Computed values

- C2 Hf1 Si1 [P3m1, No. 156]: GLLB-SC (remark: doubtful) directionally averaged hole effective mass (harmonic mean) 0.625 m0
- K2 Mn1 S2 [Ibam, No. 72], +1.6% strain along [100], no Poisson relaxation: PBEsol directionally averaged hole effective mass (harmonic mean) 0.918 m0, largest local spin magnetic moment μ_spin 4.063 Bohr magnetons, ΔE vs. the undeformed cell 0.372 meV per atom, uniaxial stress (tension positive) 0.578 GPa; vs lab value: unstrained K2 Mn1 S2 (orthorhombic K2 Mn1 S2 type, Ibam): ordered moment 2.279 μB (single crystal, for Mn, 4 K, single-crystal neutron diffraction)
- H1 Na1 O4 Te1 [P2_1/c, No. 14]: r2SCAN (remark: doubtful) directionally averaged hole effective mass (harmonic mean) 4.832 m0
- HgPNI2 [Amm2], at 1 GPa: rev-vdW-DF2 (remark: doubtful) directionally averaged hole effective mass (harmonic mean) 0.914 m0